Computed values

We ran PET-OMat-S (machine-learned potential) on hexagonal ThGa$_2$ (P6/mmm) (ε$_{biax}$ = -0.75% in the (0001) plane) and found that its mean atomic volume is 22.2 Å3/atom. Experimentally, unstrained ThGa2 (P6/mmm) has a volume of 22.17 Å³/atom (diffraction). We ran WC on olivine lithium iron phosphate and found that its maximum spin magnetic moment on a single atom is 3.572 Bohr magnetons. In the lab, it shows an ordered moment of 4.09 μB (for Fe). When cubic YSe (yttrium monoselenide) (Fm$\bar{3}$m) (using the YS cell parameters) is calculated with vdW-DF2, the DOS at E$_F$ is 0.492 states/eV per atom and the avg. Fermi velocity v$_F$ is 8.619 10⁵ m/s. When monoclinic YSc$_6$GaN$_8$ (Pm) is calculated with SevenNet-l3i5 (machine-learned potential), the lowest zone-center optical phonon frequency (negative if imaginary) is 50.14 cm^-1.